First-principles data

At the LDA level, PbCdTe₂ (P3m1, no. 156) (at 2 GPa) shows an electron effective mass of 0.27 electron masses.
At the PET-OMat-S (machine-learned potential) level, MnGe₄Se₂Te₃ (I4mm, no. 107) shows a volume of 25.4 Å³ per atom.
According to LAK, a sheet of GeSe (+1.6% uniaxial strain in its plane, at right angles to a shortest lattice vector) (remark: doubtful: the k-points may have missed a band edge, or a crossing of bands) has an electron effective mass of 0.33 electron masses.
According to rSCAN, WMo₂Si₆ (C222, no. 21) (+3% biaxial (010) strain at constant perpendicular cell length) has an energy relative to the unstrained cell of 39.95 meV/atom and a mean in-plane stress, positive in tension of 14.94 GPa.
At the SevenNet-0 (machine-learned potential) level, Al₃Ni (Pm3̄m, no. 221) shows a volume of 14.2 Å³ per atom.
According to PET-MAD-S 1.6 (machine-learned potential), LiSbS2 (R3m) has a formation energy of -0.65 eV per atom.
At the CHGNet 0.3.0 (machine-learned potential) level, MnTi2O4 (Fd-3m) (+1% uniaxial strain along [110]) shows an energy relative to the unstrained cell of 0.078 meV/atom and a uniaxial stress, positive in tension of 0.354 GPa.
At the PBEsol level, CoNiAl₂ (Pm, no. 6) ((001) in-plane biaxial strain of +1.6%) shows a lattice constant a of 4.379 Å, a lattice constant b of 2.811 Å, a lattice constant c of 8.027 Å, a density of 5.790 g/cm³, a mean distance to the nearest neighbour of 2.420 Å and a shortest distance from Co to its first shell of neighbours of 2.354 Å.
At the HSE06@PBE level, CsAgO (I4/mmm, no. 139) (starting from the I4/m structure) shows a theoretical band gap of 2.90 eV.
At the PBEsol level, PtNi₃Si₄ (Pm, no. 6) shows a volume of 12.6 Å³ per atom.
According to AM05, CuAu-I-type Ga₂SbAs has a lowest optical phonon at the zone centre (negative if imaginary) of 60.58 cm⁻¹.
According to PBE+D3(BJ), W₃MoSe₄Te₄ (Pmm2, no. 25) (+3% biaxial (010) strain at constant perpendicular cell length) has a mean distance to the nearest neighbour of 2.614 Å, a shortest distance from Mo to its first shell of neighbours of 2.569 Å and a longest distance from Mo to its first shell of neighbours of 2.742 Å.
According to PBEsol, GeSi₃ (Fmm2, no. 42) (uniaxial [001] strain of -1%) has a volume of 21.9 Å³ per atom.
At the rev-vdW-DF2 level, CdSn₅S₆ (Cmm2, no. 35) shows a volume of 25.0 Å³ per atom.
At the LDA level, Bi₂O₂Se (I4/mmm, no. 139) shows an elastic constant C33 of 134.1 GPa and an elastic constant C44 of 18.31 GPa.
At the SevenNet-l3i5 (machine-learned potential) level, SrSnHf2O6 (P4/mmm) shows a lowest optical phonon at the zone centre (negative if imaginary) of -134.8 cm⁻¹.
At the PBEsol level, Sr₂TiSnO₆ (P4/mmm, no. 123) shows a formation energy of -2.79 eV per atom.
According to BLYP, B1 LiCl has a volume of 17.8 Å³ per atom. Experimentally, LiCl (Fm-3m) has a volume of 17.00 Å³/atom (diffraction).
At the PBEsol level, MgZr₂N₃Br (P4/mmm, no. 123) (in the unit cell of MgZr₂N₃I) shows a density of states within about 0.2 eV of the Fermi level of 0.258 states/eV per atom, a shear modulus (Hill average) of 49.32 GPa, a Young's modulus (Hill average) of 120.6 GPa, an elastic constant C11 of 297.6 GPa, an elastic constant C12 of 102.7 GPa and an elastic constant C13 of 24.73 GPa.
According to HSE06@PBE, GaAl₄As₅ (Cm, no. 8) has a theoretical band gap of 2.07 eV.
According to PET-OMat-S (machine-learned potential), Ba₂RuSnO₆ (P4/mmm, no. 123) (uniaxial [100] strain of +2%) has a volume of 14.2 Å³ per atom.
At the modified Tersoff (force field) level, hexagonal diamond Si (P6₃/mmc, no. 194) shows a volume of 20.0 Å³ per atom. Measurements on Si (Fd-3m) find a volume of 20.02 Å³/atom (diffraction).
According to PBE, SnSiGe₂ (I4̄2d, no. 122) has a lowest optical phonon at the zone centre (negative if imaginary) of 64.20 cm⁻¹.
At the revTPSS level, NiO (R-3m) shows a volume of 9.0 Å³ per atom. Experimentally, NiO (Fm-3m) has a volume of 9.12 Å³/atom (diffraction).
At the r2SCAN level, In₂GaAlO₆ (R3, no. 146) shows an electron effective mass of 0.25 electron masses.
According to PBEsol, zinc-blende ZnS (F-43m) (+0.75% shear strain between [001] and [110]) has an energy relative to the unstrained cell of 0.170 meV/atom and a shear stress of 0.367 GPa.
At the PBE0@PBE level, In₃AlP₂As₂ (Pmm2, no. 25) (Pmm2-ordered) shows a theoretical band gap of 1.93 eV.
According to revPBE, AgCrS₂ (R3m, no. 160) has a largest spin moment on one atom of 2.691 μB. When AgCrS2 (R3m) is measured, the ordered moment is 2.66 μB (for Cr, at 1.5 K, by neutron diffraction, on a powder).
At the MACE-MPA-0 (machine-learned potential) level, HfNb₃O₈ (Immm, no. 71) shows a volume of 12.4 Å³ per atom.
At the LDA level, tetragonal perovskite PbTiO₃ shows a hole mass (harmonic mean over directions) of 0.445 m_e.
At the PBEsol level, LuY2O4Cl (P4/mmm) (at 9 GPa) shows an electron effective mass of 0.51 electron masses.
According to HSE06, a sheet of WSe2 has an electron affinity of 3.49 eV.